| Compound | Symmetry | System | Theory | Remark | Result | measured |
|---|---|---|---|---|---|---|
| Se1 Te1 Zn2 | P3m1, trigonal | neutral antisite Zn on the Te sublattice, 36-atom cell | PBE | - | computed largest eigenvalue gap in the neighborhood of the Fermi level 0.336 eV; computed E$_{gap}$ (HOMO-LUMO) 0.336 eV | undoped ZnSe0.5Te0.5 (alloy, F-43m): band gap 2.3 eV |
| S1 Se1 Sn1 | P3m1, trigonal | Bi-on-Sn substitution (next to 6 S), 1 in 8 | r2SCAN+rVV10 | doubtful: the moment doesn't fit the electron count, so bands are partly filled on this k-mesh | computed largest eigenvalue gap in the neighborhood of the Fermi level 0.454 eV; computed E$_{gap}$ (HOMO-LUMO) 0.000 eV | S1 Se1 Sn1 (alloy, P-3m1): band gap 1.59 eV (nanostructure, diffuse reflectance) |
| Sc2GaN3 | Cmc21 | - | r2SCAN | - | computed largest eigenvalue gap in the neighborhood of the Fermi level 1.413 eV; computed E$_{gap}$ (HOMO-LUMO) 1.413 eV | - |
| Cd1 S3 Zn2 | P3m1, trigonal | In-on-Cd substitution (site 2 of 2), 1 in 6 | revTPSS | - | computed largest eigenvalue gap in the neighborhood of the Fermi level 1.274 eV; computed E$_{gap}$ (HOMO-LUMO) 0.000 eV | - |
| malayaite (CaSnSiO$_5$) | - | - | HSE06@PBE | - | computed largest eigenvalue gap in the neighborhood of the Fermi level 5.279 eV; computed E$_{gap}$ (HOMO-LUMO) 5.279 eV | - |
| Ga1 In1 Te2 | - | Pb-on-Ga substitution in a sheet, 1 in 9 | PBE+D3(BJ) | - | computed largest eigenvalue gap in the neighborhood of the Fermi level 0.544 eV; computed E$_{gap}$ (HOMO-LUMO) 0.000 eV | - |
| Al1 Ga1 In4 N6 | Cm, monoclinic | neutral N interstitial, 36-atom cell | HSE06 | doubtful | computed largest eigenvalue gap in the neighborhood of the Fermi level 0.486 eV | - |
| C4 Si1 Sn3 | P$\bar{4}$3m, cubic | neutral O interstitial defect, 32-atom cell | HSE06@PBE | - | computed largest eigenvalue gap in the neighborhood of the Fermi level 1.928 eV; computed E$_{gap}$ (HOMO-LUMO) 1.928 eV | - |